SiF4 (I-43m): calculated and measured properties

Density. Calculations give 2.34 g/cm³ with r2SCAN+D4, 2.2 g/cm³ with optB86b-vdW, 2.15 g/cm³ with rev-vdW-DF2, 2.332 g/cm³ with r2SCAN+D3(BJ), 2.05 g/cm³ with PBE+D3, 2.23 g/cm³ with r²SCAN, 2.166 g/cm³ with HSE06+D3 and 2.4 g/cm³ with r2SCAN+rVV10. Measurements give 2.18 g/cm³ and 2.12 g/cm³ (cubic).

Volume. Calculations give 16.86 Å³/atom with PBE+D3, 13.06 Å³/atom with LDA, 15.48 Å³/atom with PBEsol+D3(BJ), 15.21 Å³/atom with vdW-DF3-opt2, 15.68 Å³/atom with optB86b-vdW, 15.86 Å³/atom with PET-OMat-S+D3(BJ) (machine-learned potential), 14.97 Å³/atom with CHGNet 0.3.0+D3(BJ) (machine-learned potential), 14.41 Å³/atom with r2SCAN+rVV10, 15.47 Å³/atom with r²SCAN, 16.06 Å³/atom with rev-vdW-DF2, 14.76 Å³/atom with r2SCAN+D4, 15.3 Å³/atom with vdW-DF2, 15.07 Å³/atom with PET-MAD-S 1.6+D3(BJ) (machine-learned potential) and 15.95 Å³/atom with HSE06+D3. In the lab it is 15.83 Å³/atom (diffraction).